With GGA-PBE, we obtain for rhombohedral barium metatitanate (-2.4% biaxial strain in the (0001) plane) (remark: without LO-TO splitting) a highest Γ-point phonon frequency of 547 cm⁻¹. Experimentally, unstrained BaTiO3 (R3m) has a highest zone-centre phonon of 522 cm⁻¹ (single crystal, Raman scattering).

Calculations on vacancy-ordered double perovskite Rb2TiCl6 (space group Fm-3m) with PET-OMAD-S (machine-learned potential) (remark: without LO-TO splitting) yield a highest Γ-point phonon frequency of 326 cm⁻¹.

Calculations on InO3Sc (space group R3c, rhombohedral) with SevenNet-l3i5 (machine-learned potential) (remark: without LO-TO splitting) yield a highest Γ-point phonon frequency of 595 cm⁻¹.

With GGA-PBE, we obtain for CoCu (space group P-6m2, hexagonal) (remark: without LO-TO splitting) a highest Γ-point phonon frequency of 256 cm⁻¹.

With r²SCAN, we obtain for alpha-zirconium (-3.6% biaxial strain in the (0001) plane) (remark: without LO-TO splitting) a highest Γ-point phonon frequency of 162 cm⁻¹.

With PET-OMAD-S+D3(BJ) (machine-learned potential), we obtain for GaIn3Se4 (space group P3m1, trigonal) (+1% uniaxial strain along [0001], other dimensions held) (remark: without LO-TO splitting) a highest Γ-point phonon frequency of 260 cm⁻¹.

With PET-OMat-S (machine-learned potential), we obtain for Ge4Si3Sn (space group Pmm2, orthorhombic) (+1% biaxial strain in the (001) plane) (remark: without LO-TO splitting) a highest Γ-point phonon frequency of 383 cm⁻¹.

With MACE-MPA-0 (machine-learned potential), we obtain for TiW (space group Cmmm, orthorhombic) (-1% biaxial strain in the (001) plane) (remark: without LO-TO splitting) a highest Γ-point phonon frequency of 229 cm⁻¹.

Calculations on In4Pt (space group Im-3m, cubic) with SevenNet-0 (machine-learned potential) (remark: without LO-TO splitting) yield a highest Γ-point phonon frequency of 173 cm⁻¹.

With GGA-PBE, we obtain for CdTe2Zn (space group P-4m2, tetragonal) (-1.6% uniaxial strain along [001]) (remark: without LO-TO splitting) a highest Γ-point phonon frequency of 157 cm⁻¹.

Calculations on BaPbZr2O6 (space group Cmmm) with MACE-MPA-0 (machine-learned potential) (remark: without LO-TO splitting) yield a highest Γ-point phonon frequency of 714 cm⁻¹.

Calculations on AlGaIn2O6 (space group R3, rhombohedral) with MACE-MPA-0 (machine-learned potential) (remark: without LO-TO splitting) yield a highest Γ-point phonon frequency of 628 cm⁻¹.

Calculations on Al2BiSb (space group R3m, rhombohedral) with LDA (remark: without LO-TO splitting) yield a highest Γ-point phonon frequency of 317 cm⁻¹.

With EAM (force field), we obtain for Fe2PdPt (space group C2/m, monoclinic) (remark: without LO-TO splitting) a highest Γ-point phonon frequency of 250 cm⁻¹.

Calculations on CaMg2Bi2 (space group P-3m1) with GGA-PBEsol (remark: without LO-TO splitting) yield a highest Γ-point phonon frequency of 234 cm⁻¹.

Calculations on Na3PaF8 (sodium octafluoroprotactinate) (space group I4/mmm, tetragonal) with r²SCAN (remark: without LO-TO splitting) yield a highest Γ-point phonon frequency of 542 cm⁻¹.

With MACE-MPA-0 (machine-learned potential), we obtain for Al2In4NSb5 (space group P3m1, trigonal) (remark: without LO-TO splitting) a highest Γ-point phonon frequency of 672 cm⁻¹.

Calculations on Si9Sn (space group I-4m2, tetragonal) (+1% uniaxial strain along [001]) with PET-MAD-S 1.6 (machine-learned potential) (remark: without LO-TO splitting) yield a highest Γ-point phonon frequency of 496 cm⁻¹.

Calculations on cubic rubidium tantalate with GGA-PBE (remark: without LO-TO splitting) yield a highest Γ-point phonon frequency of 466 cm⁻¹.

With r²SCAN, we obtain for TaW (space group Cmmm) (+3% uniaxial strain along [100]) (remark: without LO-TO splitting) a highest Γ-point phonon frequency of 188 cm⁻¹.

With GGA-PBEsol, we obtain for AsGaInSb (space group R3m, rhombohedral) (remark: without LO-TO splitting) a highest Γ-point phonon frequency of 240 cm⁻¹.

Calculations on NaCl-type gadolinium(III) nitride with GGA-PBE (remark: without LO-TO splitting) yield a highest Γ-point phonon frequency of 127 cm⁻¹.

With PET-OMat-S (machine-learned potential), we obtain for 4H-germanium (space group P6_3/mmc, hexagonal) (+1.12% shear strain between [1-100] and [0001]) (remark: without LO-TO splitting) a highest Γ-point phonon frequency of 278 cm⁻¹. Experimentally, unstrained Ge (diamond type, Fd-3m) has a highest zone-centre phonon of 301 cm⁻¹ (Raman scattering).

With MACE-MPA-0 (machine-learned potential), we obtain for TiAl (titanium monoaluminide) (space group P-6m2, hexagonal) (-1% biaxial strain in the (0001) plane) (remark: without LO-TO splitting) a highest Γ-point phonon frequency of 220 cm⁻¹.